Crystal & Symmetry & System & Method & Remark & Result & experiment \\
\hline
orthorhombic Al₂STe₂ & Imm2, no. 44 & - & hybrid DFT (HSE06) & - & calculated band-gap energy 3.23 eV & - \\
Z-phase TaCrN & P4/nmm & +0.5% biaxial strain in the (100) plane & DFT (PBEsol) & without LO-TO splitting & highest optical phonon frequency at Γ 589 1/cm & - \\
cubic TiNi₂ & Fd3̄m, no. 227 & - & OFR2 & - & formation enthalpy -0.37 eV/atom & - \\
monoclinic SrPd₂Sn₂ & C2/m, no. 12 & - & GAM & - & volume per atom 25.7 Å^3/atom & - \\
tetragonal Pd₂PtSn & P4/mmm, no. 123 & -3% biaxial strain in the (001) plane & rVV10 & doubtful: the average over energy may be far from the value at the Fermi level itself, and can even change the other way & average DOS within approximately ±0.2 eV of the Fermi level 0.292 states/eV per atom & - \\
rhombohedral MgHg₆Te₇ & R3m, no. 160 & +0.8% uniaxial strain along [0001] & HISS & - & calculated band-gap energy 0.47 eV & - \\
trigonal NaIrS₂ & P3̄m1, no. 164 & - & hybrid DFT (HSE06) & - & calculated band-gap energy 2.24 eV & - \\
LaRh2Zn3 & P6/mmm & - & HISS & - & lowest zone-center optical phonon frequency (negative if imaginary) 89.96 1/cm & - \\
tetragonal IrNiCu & I4mm, no. 107 & - & DFT-LDA & - & volume per atom 11.8 Å^3/atom & - \\
tetragonal KAuSe₂ & P4/mbm, no. 127 & -3% biaxial strain in the (100) plane, other dimensions held & hybrid DFT (HSE06) & without LO-TO splitting & highest optical phonon frequency at Γ 242 1/cm & unstrained KAuSe2 (P4/mbm): highest zone-centre phonon 231 cm⁻¹ (far-infrared absorption) \\
lonsdaleite germanium & - & -2% uniaxial strain along [1-100] & DFT-LDA & without LO-TO splitting & highest optical phonon frequency at Γ 301 1/cm & unstrained Ge (4-layer polytype, P63/mmc): highest zone-centre phonon 299 cm⁻¹ (powder, Raman) \\
hexagonal NbRu₂ & P6̄m2, no. 187 & - & hybrid DFT (HSE06) & - & calculated band-gap energy 0.00 eV & - \\
rhombohedral ordered Ba₀.₅Sr₀.₅HfO₃ & R3, no. 146 & at 10 GPa & optB88-vdW & - & calculated minimum direct band gap 4.657 eV & - \\
WNbCN & Pmma & on the lattice of TaNbCN & hybrid DFT (HSE06) & - & average DOS within approximately ±0.2 eV of the Fermi level 0.172 states/eV per atom & - \\
tetragonal Sr₂Fe₂OS₂H₂ & I4/mmm, no. 139 & on the lattice of Sr2Fe2OS2F2 & PBEsol+SOC & - & calculated band-gap energy 0.00 eV & - \\
trigonal ordered Cs₀.₅Rb₀.₅CdAs & P3̄m1, no. 164 & - & hybrid DFT (HSE06) & - & volume per atom 34.1 Å^3/atom & - \\